Calculated properties

- Sr2HfRuO6 in I4/m, (100) slab, 11.2 Å film: PBEsol (remark: doubtful) density of electronic states g(E) within roughly 0.2 eV on either side of the Fermi level 0.217 states/eV per atom, electron spin polarization in an energy window around EF -97.25 %, maximum local spin moment 0.980 μ_B
- CsCl-type SiCo in Pm-3m: r²SCAN density of electronic states g(E) within roughly 0.2 eV on either side of the Fermi level 0.259 states/eV per atom, ⟨vF⟩ 4.701 10⁵ m/s, electron spin polarization in an energy window around EF -28.61 %, maximum local spin moment 0.988 μ_B
- Ti2SiGe in Pmmm: PBEsol density of electronic states g(E) within roughly 0.4 eV on either side of the Fermi level 0.629 states/eV per atom
- NbCoPb in F-43m, (110) surface, 6.3 Å film: PBE vacuum work function 4.23 eV
- PdNiIn3 in P3m1: PBE density of electronic states g(E) within roughly 0.2 eV on either side of the Fermi level 0.304 states/eV per atom
- Be3CdO4 in Pm, silver at the cadmium position (Ag_Cd), 1 in 4: PBEsol total magnetization of the cell 1 μ_B, maximum local spin moment 0.309 μ_B
- Nb2AlC MAX phase in P6_3/mmc, (11-20) slab, 4.7 Å film: PBE calculated VBM–CBM gap 0.00 eV [experiment: bulk Nb2AlC (P63/mmc): band gap = 0 eV (a metal, no gap)]
- Cd8SeS3Te4 in P3m1: HSE06 calculated VBM–CBM gap 0.96 eV
- TaPbS2 in P6_3/mmc, (11-20) slab, 5.1 Å film: PBE (remark: doubtful) density of electronic states g(E) within roughly 0.2 eV on either side of the Fermi level 0.453 states/eV per atom
- delafossite CuGaO2, (11-20) slab, 8.9 Å film: LDA electron affinity χ 4.38 eV
- Ag3In2Sn in P4/mmm, Li substituting for Ag (next to 4 Ag and 8 In), 8.33% Li: r²SCAN density of electronic states g(E) within roughly 0.4 eV on either side of the Fermi level 0.322 states/eV per atom
- Cu2GaAlO4 in P-3m1, (10-10) surface, 7.6 Å film: r²SCAN IP 4.91 eV
- rhombohedral MoS2, two-dimensional crystal, 5 layers: LDA (remark: doubtful) IP 4.97 eV [experiment: MoS2 (2H monolayer, P63/mmc): ionisation energy = 6.02 eV (monolayer, UPS)]
- hexagonal Ge2Sb2Te5, phosphorus at the tellurium position (P_Te) (next to 3 Sb), 20% P: r²SCAN calculated energy gap between occupied and unoccupied states 0.000 eV
- pyrite-type PdSe2, (001) slab, 15.8 Å film: r²SCAN density of electronic states g(E) within roughly 0.2 eV on either side of the Fermi level 0.484 states/eV per atom
- W2MoS3Se3 in Cm: PET-OMAD-S+D3(BJ) (machine-learned potential) GH 48.64 GPa, aggregate Young's modulus Y (VRH) 119.8 GPa, ν_VRH 0.231
- Cd2HfSnO6 in Cm: PW91 me* 0.28 m_0
- ZnIn2 in I4/mcm, cadmium at the zinc position (Cd_Zn), 12.5% Cd: PBE (remark: doubtful: the k-mesh, or the interpolation on it, may be too coarse) density of electronic states g(E) within roughly 0.4 eV on either side of the Fermi level 0.358 states/eV per atom
- ordered Ga0.5Al0.5N in P3m1, neutral vacancy on the gallium sublattice (V_Ga), 36-atom cell, from the pure elements: MACE-MPA-0 (machine-learned potential) formation energy 6.25 eV
- rock-salt MgO, (001) slab, 17.0 Å film: PBE surface energy γ 0.89 J/m² [experiment: surface energy = 1.2 J/m² ((001) face, extrapolated to 0 K)]
- SrPtZnGa in R3m, (11-20) slab, 8.7 Å film: PBEsol surface energy γ 0.99 J/m²
- Fe, (001)-oriented film, about 7 Å thick: PBE density of electronic states g(E) within roughly 0.2 eV on either side of the Fermi level 1.080 states/eV per atom, electron spin polarization in an energy window around EF -45.36 %, maximum local spin moment 2.943 μ_B
- ordered Ga0.5Al0.5Te in P3m1, two-dimensional crystal, 2 layers: HSE06@PBE (remark: doubtful) electron affinity χ 3.28 eV
- zinc-blende AlAs: PBE0 calculated VBM–CBM gap 2.95 eV [experiment: band gap = 2.2 eV (0 K)]